At the TASK level, Sc substituting for Ta in ferroelectric LiTaO3 in R3c (1 in 14) shows a net spin moment of the cell of 2 μB and a largest spin moment on one atom of 0.510 μB.
According to HISS, CaNi4Ga8 in C2/m has a density of states within about 0.4 eV of the Fermi level of 0.242 states/eV per atom.
At the PBEsol level, La5TlSe4 in I4/m shows a formation energy of -1.69 eV/atom.
At the PBEsol level, a neutral Si-on-Ge antisite (Si_Ge) (site 8 of 9) in SnGe9Si2 in Cm (36-atom supercell, elemental reference states) shows a formation energy of 0.05 eV.
According to r2SCAN+SOC, a (010)-oriented La2PdZn surface in P21/m (9.2 Å thick film) has a work function of 3.05 eV.
According to r2SCAN+SOC, a neutral Rh-on-Au antisite (Rh_Au) (5-fold site) in La2RhAu3Zn4 in P-4m2 (cell size N_atoms = 30) has a density of states within about 0.4 eV of the Fermi level of 0.555 states/eV per atom.
At the r2SCAN level, substitutional Hf on the vanadium site (Hf_V) in Ag2VAsO6 in P-1 (1-in-4 replacement) shows a lattice constant a of 6.331 Å, a lattice constant b of 6.544 Å, a lattice constant c of 7.236 Å, a mean distance from the doped site to its 4 nearest neighbours of 2.022 Å and a change in volume per atom of 3.422 %.
At the mBEEF level, Y3Au2Ga in P4/mmm shows a density of states within about 0.4 eV of the Fermi level of 0.533 states/eV per atom.
According to MACE-MPA-0 (machine-learned potential), a neutral Bi-site vacancy (V_Bi) (site 1 of 2) in Ca8AuBi5 in I-4 (28-atom supercell, elemental reference states) has a formation energy of 1.88 eV.
According to r2SCAN, the (110) surface of CaMgYZn in F-43m (10.4 Å film) has a work function of 3.48 eV.
At the LDA level, a neutral Hf-on-Cu antisite (Hf_Cu) in MgHfCuZn in F-43m (32-atom supercell, elemental reference states) (remark: doubtful: it includes the strain energy of another functional's geometry) shows a formation energy of 1.45 eV.
At the r2SCAN level, LiInW2O8 in C2/c shows a lattice constant a of 9.595 Å, a lattice constant b of 11.67 Å and a lattice constant c of 4.946 Å. When it is measured, a = 9.581, b = 11.591, c = 4.957 Å (293 K, powder X-ray diffraction, on the paper's own axes).